Calculated properties

formula  space group  system  method  remark  result  lab value
AuNiSn8  No. 21  -  MACE-MPA-0 (machine-learned potential)  without LO-TO splitting  highest optical phonon frequency at Γ 159 1/cm  -
Al2PAs  P-4m2  -  GW (G₀W₀@PBE)  -  calculated band gap E_g 2.11 eV  -
WMoS2Se2  Pm  -1.5% biaxial strain in the (001) plane, other dimensions held  HSE06@PBE  -  calculated smallest valence-to-conduction band gap at the same k-point 1.520 eV  WMoS2Se2 (alloy, P63/mmc): optical gap 1.74 eV (nanostructure, UV-Vis absorbance)
AlGaInN3  No. 156  -  PBE  -  min. optical phonon freq. at Γ (imag. as negative) 92.60 1/cm  -
AlBi2FeO6  No. 146  +6.75% shear strain between [1-100] and [0001]  HSE06  doubtful: the step to a band edge, which was taken from another method's bands, may not hold here  calculated band gap E_g 3.21 eV  -
GeW  No. 187  -  PET-OMat-S (machine-learned potential)  -  arithmetic mean of the Voigt and Reuss shear moduli 78.19 GPa; E_VRH 208.3 GPa; elastic constant C11 245.3 GPa; elastic constant C12 162.1 GPa; elastic constant C13 186.6 GPa; elastic constant C33 335.4 GPa  -
ordered WS0.5Se1.5  No. 156  -  GFN1-xTB (tight binding)  -  mean atomic volume 18.3 A^3/atom  -
ordered PdGe0.5Si0.5  No. 25  -  PBEsol  doubtful: it includes the strain energy of another functional's geometry  formation enthalpy -0.36 eV atom⁻¹  -
Al3NP2  No. 36  -  LDA  doubtful: it includes the strain energy of another functional's geometry  formation enthalpy -0.88 eV atom⁻¹  -
TaNbW2  F-43m  -  r²SCAN  -  mean atomic volume 16.8 A^3/atom  -
NaCl-type SeSr  -  at 4 GPa  PET-MAD-S 1.6+D3(BJ) (machine-learned potential)  -  mean atomic volume 28.1 A^3/atom  SeSr (Fm-3m) at ambient pressure: volume 30.23 Å³/atom (diffraction)
Li2O7SrTa2  No. 139  +3% uniaxial strain along [001]  PBE  -  reciprocal of the direction-averaged inverse hole effective mass 1.702 m_0; strain energy E_s 2.559 meV per atom; σ_uniaxial (tensile > 0) 2.575 GPa  -
LiNbO2S  No. 9  +0.75% biaxial strain in the (001) plane  PBEsol  -  calculated smallest valence-to-conduction band gap at the same k-point 0.886 eV  -
fcc Sb  No. 225  -  PBE  -  mean atomic volume 27.5 A^3/atom  volume 24.49 Å³/atom (diffraction)
Au2InNi2  No. 156  -  PBEsol  -  formation enthalpy 0.18 eV atom⁻¹  -
BaC2  No. 166  -  PBE  -  energy relative to the I4/mmm phase 79.54 meV per atom  -
fcc Pt  -  -  PBE  -  mean atomic volume 15.6 A^3/atom  volume 15.09 Å³/atom (diffraction)
MgGeSSe  R3m  -  GW (G₀W₀@PBE)  -  calculated band gap E_g 1.30 eV  -
Co3ZnF8  P2/m  -  PET-OMat-S (machine-learned potential)  -  mean atomic volume 12.1 A^3/atom  -
AsFe  No. 194  -  vdW-DF2  -  mean density of states in a window of roughly ±0.4 eV centred on E_F 1.114 states/eV per atom; spin polarization near E_F -55.68 %; largest on-site spin moment 2.520 μB  AsFe (MnP type, Pnma): ordered moment 0.5 μB (for Fe, double helix magnetic order)
Si11Sn  No. 146  -  PET-OMat-S (machine-learned potential)  -  formation enthalpy 0.05 eV atom⁻¹  -
Ca4GeN4  No. 14  +3% biaxial strain in the (010) plane, other dimensions held  r²SCAN  -  mean nearest-neighbour (NN) spacing 2.135 Å; shortest N–neighbor distance in the first coordination shell 1.900 Å; longest center-to-vertex distance in the N coordination polyhedron 1.958 Å  -
W2MoSi6  C2/m  +1% biaxial strain in the (001) plane  PBEsol  -  mean atomic volume 13.6 A^3/atom  -
CdMgS3Zn  No. 156  -  HSE06@PBE  -  calculated smallest valence-to-conduction band gap at the same k-point 2.352 eV  -